{"formula": "Ba6SSe5", "sg": "C2/m, No. 12", "case": "Sb-on-Se substitution (site 2 of 3), 1 of 20 replaced", "xc": "r²SCAN", "lattice constant a [Å]": 8.092, "lattice constant b [Å]": 14.09, "lattice constant c [Å]": 8.140, "mean distance from the doped site to its 6 nearest neighbours [Å]": 3.447, "change in volume per atom [%]": 0.962}
{"formula": "Hf2AlGe4", "sg": "P-4m2", "case": "Mo substituting for Hf, 1 in 8", "xc": "r²SCAN", "lattice constant a [Å]": 3.724, "lattice constant c [Å]": 9.241, "mean distance from the doped site to its 10 nearest neighbours [Å]": 2.794, "change in volume per atom [%]": -1.717}
{"formula": "NiAs-type SnPt", "xc": "r²SCAN", "lattice constant a [Å]": 4.135, "lattice constant c [Å]": 5.479, "observed": "a = 4.101, c = 5.441 Å (diffraction)"}
{"formula": "Ga2PAs", "sg": "Pm", "case": "Se substituting for P (site 2 of 4), 25% Se", "xc": "r²SCAN", "lattice constant a [Å]": 6.865, "lattice constant b [Å]": 3.990, "lattice constant c [Å]": 13.16, "mean distance from the doped site to its 4 nearest neighbours [Å]": 2.545, "change in volume per atom [%]": 3.467}
{"formula": "GaAgTe2", "sg": "R3m, No. 160", "xc": "r²SCAN", "lattice constant a [Å]": 4.477, "lattice constant c [Å]": 21.65}
{"formula": "LaIr2CoAl4", "sg": "R-3m", "xc": "r²SCAN", "lattice constant a [Å]": 4.171, "lattice constant c [Å]": 26.94}
{"formula": "Zr6HfC2N5", "sg": "Imm2, No. 44", "case": "B-on-N substitution (site 4 of 5), 1 of 10 replaced", "xc": "r²SCAN", "lattice constant a [Å]": 3.280, "lattice constant b [Å]": 4.630, "lattice constant c [Å]": 22.95, "mean distance from the doped site to its 6 nearest neighbours [Å]": 2.332, "change in volume per atom [%]": 1.394}
{"formula": "Y3In3TiS8", "sg": "R-3m", "xc": "r²SCAN", "lattice constant a [Å]": 7.746, "lattice constant c [Å]": 22.24}
{"formula": "KSbF6", "sg": "Fm-3m, No. 225", "xc": "GGA-PBEsol", "lattice constant a [Å]": 9.049, "density [g/cm³]": 2.464, "mean distance to the nearest neighbour [Å]": 1.995, "shortest distance between two atoms [Å]": 1.906, "observed": "KSbF6 (cubic, Ia-3): density = 3.457 g/cm³"}
{"formula": "pyrite-type PdN2", "case": "In-on-Pd substitution, 1 of 8 replaced", "xc": "r²SCAN", "lattice constant a [Å]": 5.022, "mean distance from the doped site to its 6 nearest neighbours [Å]": 2.270, "change in volume per atom [%]": -1.621}
{"formula": "Al2CuAsSe2", "sg": "I-4m2, No. 119", "xc": "r²SCAN", "lattice constant a [Å]": 3.955, "lattice constant c [Å]": 16.90, "density [g/cm³]": 4.402, "mean distance to the nearest neighbour [Å]": 2.424, "shortest distance between two atoms [Å]": 2.414}
{"formula": "Rh2WMg", "sg": "P4/mmm, No. 123", "case": "Zr-on-W substitution, 1 of 8 replaced", "xc": "r²SCAN", "lattice constant a [Å]": 2.919, "lattice constant c [Å]": 7.016, "mean distance from the doped site to its 12 nearest neighbours [Å]": 2.835, "change in volume per atom [%]": 1.256}
{"formula": "Nb3WCN3", "sg": "P3m1", "xc": "r²SCAN", "lattice constant a [Å]": 2.943, "lattice constant c [Å]": 11.49}
{"formula": "Hf4BC3", "sg": "Pm-3m, No. 221", "case": "F-on-B substitution, 1 of 4 replaced", "xc": "r²SCAN", "lattice constant a [Å]": 4.675, "mean distance from the doped site to its 6 nearest neighbours [Å]": 2.423, "change in volume per atom [%]": -0.041}
{"formula": "ZnCd3S3Se", "sg": "Cm, No. 8", "case": "In-on-Zn substitution, 1 of 4 replaced", "xc": "r²SCAN", "lattice constant a [Å]": 15.30, "lattice constant b [Å]": 4.165, "lattice constant c [Å]": 7.162, "mean distance from the doped site to its 4 nearest neighbours [Å]": 2.624, "change in volume per atom [%]": 2.518}
{"formula": "Nb2VPt", "sg": "P42/mmc", "case": "Hf substituting for V, 1 in 8", "xc": "GGA-PBEsol", "remark": "doubtful", "lattice constant a [Å]": 5.065, "lattice constant c [Å]": 5.021, "mean distance from the doped site to its 14 nearest neighbours [Å]": 2.988, "change in volume per atom [%]": 1.466}